scheelite-type AgReO4: theory against experiment

### Highest zone-center phonon (calculated without LO-TO splitting)
| source | value | notes |
|---|---|---|
| lab | 943 cm⁻¹ | powder, Raman |
| DFT-PBEsol | 912.7 cm⁻¹ | calculated |
| DFT-r2SCAN | 958 cm⁻¹ | calculated |
| r2SCAN+rVV10 | 955 cm⁻¹ | calculated |